DFT results

Q: What does DFT-r2SCAN give for β-cristobalite SiO2 in I-42d, #122 (+1.5% biaxial strain in the (001) plane)?
A: The calculated minimum vertical band gap is 6.433 eV.
In the lab, unstrained SiO2 (P42/mnm) shows an optical gap of 8.75 eV (single crystal, 290 K, optical absorption threshold).

Task: estimate the DFT-PBEsol result for ScAlGaN3 in P3m1, #156.
Answer: lowest optical phonon frequency at Γ (imaginary shown as negative) 134.7 cm-1, mean high-frequency relative permittivity 8.013, κ_l,avg (300 K) 9.968 W/mK, lattice contribution to the thermal conductivity normal to the c axis at room temperature 11.03 W/mK, c-axis κ_lat at room temperature 7.837 W/mK and isotropic average of the lattice thermal conductivity tensor at room temperature in the absence of isotopic disorder 9.999 W/mK